- Co4Ir2Ni3 [C2/m]: PBEsol volume per atom 11.2 A^3/atom
- rhombohedral BiFeO3 [R3c]: PBEsol volume per atom 12.1 A^3/atom; vs experimental value: volume = 12.48 Å³/atom (diffraction)
- RbMgTlF4 [I4mm], +2.4% biaxial strain in the (001) plane, other dimensions held: PET-OMat-S (machine-learned potential) E_strain 5.696 meV per atom, direction-averaged in-plane stress σip (positive for tension) 2.063 GPa
- TaRbSCl4 [C2]: LDA formation energy per atom -1.65 eV per atom
- TiGeAs [P4/nmm]: HISS+SOC calculated band-gap energy 0.00 eV
- NbPtSi [Pnma]: MGGAC calculated band-gap energy 0.00 eV
- NbHfAsP [P-6m2]: rVV10 density of states within about 0.2 eV of the Fermi energy 0.452 states/eV per atom
- Mg2CaEu3 [P4/mmm]: MACE-MPA-0 (machine-learned potential) frequency of the highest optical mode at Γ in the computed cell 169.0 cm-1
- Zn2CdS3 [Cc]: r2SCAN lattice constant a 6.786 Å, unit-cell edge length b 11.80 Å, unit-cell edge length c 6.761 Å, crystal density 4.404 g/cm3, average nearest-neighbor distance ⟨dNN⟩ 2.365 Å, conventional unit cell angle β 109.1 degrees
- Au2CaSi [R-3m]: PBEsol Debye temperature (elastic) 215.1 K
- ordered Ga0.25In0.75N [Pmn2_1]: LDA (remark: doubtful: the gap is so narrow that the bands may be crossed or inverted) calculated band-gap energy 0.12 eV
- GaRhRuZr [F-43m]: BEEF-vdW incompressibility 183 GPa
- GaZnCsF6 [P312]: r²SCAN+SOC calculated lowest direct band-gap energy E_dir 5.804 eV
- Li3InAl2S6 [I-4], on the lattice of Li3InAl2Se6: r2SCAN static dielectric constant κ 8.3
- Ta [Im-3m], -1% (111) biaxial strain: optB86b-vdW density of states within about 0.2 eV of the Fermi energy 1.361 states/eV per atom, average Fermi velocity 5.933 10⁵ m/s, direction-averaged ωp 9.030 eV, ab-plane unscreened plasma frequency 9.028 eV, unscreened plasma frequency along c 9.036 eV, ρ0λ averaged over transport directions 4.143 10⁻¹⁶ Ω m²; vs experimental value: unstrained Ta (Im-3m): plasma energy = 7.2 eV (295 K, Drude fit)
- Ca2Rb2H4ClF [I4/mmm]: rVV10 volume per atom 20.1 A^3/atom
- Nb2Sn [Cmmm]: r2SCAN min. optical phonon freq. at Γ (imag. as negative) 91.44 cm-1
- Li2H4O2BrI [Pmm2]: LDA (remark: doubtful) mh* (harmonic average over directions) 0.689 m₀
- LiZnP [F-43m], -3% biaxial strain in the (111) plane, other dimensions held: PBEsol+D3 calculated lowest direct band-gap energy E_dir 1.969 eV
- AlAg4 [Immm], at 10 GPa: HSE06 min. optical phonon freq. at Γ (imag. as negative) 66.48 cm-1
- monoclinic As2Te3: HSE12 calculated lowest direct band-gap energy E_dir 1.003 eV; vs experimental value: band gap = 1.0 eV (298 K)
- AgCN [P6mm]: rev-vdW-DF2 min. optical phonon freq. at Γ (imag. as negative) 161.0 cm-1
- NiCoYLaSe6 [R3]: LDA density of states within about 0.4 eV of the Fermi energy 0.587 states/eV per atom, ΔE_mix vs. R-3 La2CoNiSe6 and R-3 Y2CoNiSe6 11.85 meV per atom
- Au2Ag [C2/m]: r2SCAN crystal density 15.94 g/cm3, average nearest-neighbor distance ⟨dNN⟩ 2.895 Å, lattice constant a 9.264 Å, unit-cell edge length b 4.089 Å, unit-cell edge length c 5.841 Å, conventional unit cell angle β 109.1 degrees